Calculated properties

crystal; space group; system; expt.; functional; theoretical min. direct gap [eV]
In2Ga2AsP3; P3m1; -; -; HSE; 0.842
YTeI; Pmmn; -; -; HSE06+D3; 2.151
Zn3MoN4; Pmn21; -3% biaxial strain in the (001) plane, other dimensions held; -; HSE; 3.587
β-TaNO; -; ε_biax = +1.6% in the (010) plane, all other strains zero; unstrained TaNO (P21/c): smallest direct gap 2.67 eV (powder, optical); HSE; 3.366
BaScSiF; P4/nmm; biaxially strained by -1.5% in the (100) plane; -; GGA-PBEsol; 0.410
Ba3Sc2O6; I4/mmm; -; -; GW (G0W0 from HSE06); 3.630
ScIn2AlN4; P2/m; -; -; TPSSh; 2.131
Ca2SnTe3; Immm; +2% [010] uniaxial strain; -; WC; 1.217
BaSrTa2N2Se4; I4mm; -; -; HISS; 1.031
magnesium orthogermanate; P-3m1; at the lattice parameters of Mg2SiO4; Mg2GeO4 (spinel, Fd-3m): optical gap 5.1 eV (film, spectroscopic ellipsometry); HSE; 5.804
Al4AsSb3; Amm2; at 1 GPa; -; DD-RSH-CAM; 1.070
SiGeO4; Pnc2; -; -; optB86b-vdW; 3.214